| Compound | Symmetry | System | Theory | Remark | Result | experimental value |
|---|---|---|---|---|---|---|
| BaB2GeO6 | R-3 | N_O, site fraction 1/24 | HSE06 hybrid DFT | - | ΔE_sub 4.89 eV | - |
| Hf4O | R-3 | neutral O vacancy (site 1 of 2), 30-atom cell, O-rich | SevenNet-0 (machine-learned potential) | - | E_form 4.98 eV | - |
| AuF2 | Cmce | Zn substituting for Au, 1 in 8 | r2SCAN+D3(BJ) | - | cell length a 5.881 angstrom; cell parameter along the b axis 5.906 angstrom; c lattice constant 5.079 angstrom; ⟨d⟩ from the doped site to its 4 NNs 1.973 angstrom; change in cell volume per atom -3.344 % | - |
| Sr4Au2N(001) surface | I4/mmm | 15.7 Å thick film | HSE06 hybrid DFT | - | theoretical E_g 0.00 eV | - |
| Ag2PbGeS4 | Ama2 | neutral Ag_Ge, cell size N_atoms = 32 | TM | - | theoretical largest gap near E_F 1.244 eV; theoretical HOMO-LUMO gap 0.000 eV | undoped Ag2PbGeS4 (Ama2): band gap 1.82 eV (absorption onset) |
| MnFePd2Ni4 | Pm | - | MACE-MPA-0 (machine-learned potential) | - | bulk elastic modulus 177 GPa | - |
| Ga4Al3As6Sb | Cm | neutral As-on-Al antisite (site 1 of 3), 56-atom cell | DFT-LDA | - | total spin magnetic moment of the cell 0.000 μB; maximum site-projected spin moment 0.000 μB | - |
| BaMgAu2Al2 | P-3m1 | La_Ba, site fraction 1/9 | DFT (PBEsol) | doubtful | ΔE_sub -0.14 eV | - |
| Co4CuAl5 | P4/mmm | - | r2SCAN meta-GGA | - | cell length a 2.824 angstrom; c lattice constant 14.51 angstrom; crystal density 6.232 g cm⁻³; mean NN distance 2.456 angstrom; minimum distance between any two atoms 2.443 angstrom | - |
| Sn2WMo2S10 | P1 | In_Sn, site fraction 1/4 | r2SCAN+rVV10 | - | cell length a 5.699 angstrom; cell parameter along the b axis 6.436 angstrom; c lattice constant 9.125 angstrom; ⟨d⟩ from the doped site to its 6 NNs 2.646 angstrom; change in cell volume per atom -0.178 % | - |
| In3P2Sb | Cmc21 | - | PET-OMAD-S (machine-learned potential) | - | volume 28.2 Å3/atom | - |
| Hf3P | I-4 | - | r2SCAN meta-GGA | - | average DOS within approximately ±0.4 eV of the Fermi level 0.603 states/eV per atom | - |
| Rh3PtAl4 | P4/mmm | - | r2SCAN meta-GGA | - | average DOS within approximately ±0.2 eV of the Fermi level 0.293 states/eV per atom | - |
| LiBaGaP2(100) surface | C2/m | 5.4 Å thick film | r2SCAN+D3(BJ)-ATM | doubtful: it includes the strain energy of another functional's geometry | surface formation energy 1.06 J m⁻² | - |
| Sc5Si3 | P63/mcm | In_Sc (8-fold site), site fraction 1/30 | r2SCAN+SOC | - | ΔE_sub 1.74 eV | - |
| TiCrCo2 | P4/mmm | neutral V_Ti, cell size N_atoms = 32 | GAM | doubtful | average DOS within approximately ±0.4 eV of the Fermi level 1.057 states/eV per atom; spin polarization near the Fermi level 22.39 %; total spin magnetic moment of the cell 31.8 μB; maximum site-projected spin moment 2.408 μB | - |
| α-B | R-3m | - | r2SCAN meta-GGA | - | cell length a 4.899 angstrom; c lattice constant 12.51 angstrom; crystal density 2.485 g cm⁻³; mean NN distance 1.720 angstrom; minimum distance between any two atoms 1.667 angstrom | a = 4.908, c = 12.567 Å (α-rhombohedral, hexagonal axes); B (α-rhombohedral, R-3m): density 2.45 g/cm³ |
| GaAlAsSb | P3m1 | neutral Ga vacancy, 36-atom cell, from the pure elements | DFT-LDA | doubtful: it includes the strain energy of another functional's geometry | E_form 2.90 eV | - |
| Fe2Ir3Zn(110) surface | P4/mmm | 5.7 Å thick film | DFT (PBEsol) | - | surface formation energy 2.86 J m⁻² | - |
| Hf3Te2 | I4/mmm | - | rev-vdW-DF2 | - | average DOS within approximately ±0.4 eV of the Fermi level 0.640 states/eV per atom | - |
| Ir2AuZn4 | Cmmm | neutral Zn vacancy (11-fold site), 28-atom cell, from the pure elements | r2SCAN meta-GGA | - | E_form 2.26 eV | - |
| B27 TiSi | - | Cd_Si, site fraction 1/16 | r2SCAN meta-GGA | - | ΔE_sub 2.66 eV | - |
| Ir5ZnAl4(101) surface | P4/mmm | 11.7 Å thick film | HSE06 hybrid DFT | - | theoretical E_g 0.00 eV | - |
| Pb6S5Te | C2/m | neutral V_Pb (site 1 of 2), 36-atom supercell, referenced to the pure elements | PET-MAD-S 1.6 (machine-learned potential) | - | E_form 1.55 eV | - |